crystal	symmetry	functional	average volume per atom [Å³ per atom]	expt.
MnZn	Pm-3m	DFT (PBEsol)	13	volume = 14.47 Å³/atom (diffraction)
ordered Ga0.5Al0.5As	P3m1	DFT (PBEsol)	23	-
ordered In0.4Ga0.6P0.4As0.6	Cm	PET-OMat-S (machine-learned potential)	25	-
elemental rhodium	-	DFT (PBE)	14	volume = 13.75 Å³/atom (diffraction)
ordered PdGe0.5Si0.5	P2_1	DFT (PBEsol)	15	-
In10AlGaN12	I-42m	DFT (PBEsol)	15	-
Sc3InN4	C2/m	MACE-MPA-0 (machine-learned potential)	12	-
Y7ScIn4N12	I4/mmm	DFT (r2SCAN)	14	-
platinum ditelluride	P-3m1	rVV10	27	volume = 24.43 Å³/atom (diffraction)
ordered CdTe0.5Se0.5	P-4m2	DFT (PBEsol)	31	-
gold	-	DFT (r2SCAN)	18	volume = 16.88 Å³/atom (293 K, diffraction)
Sn3SSe5	P31m	PET-OMat-S+D3(BJ) (machine-learned potential)	25	-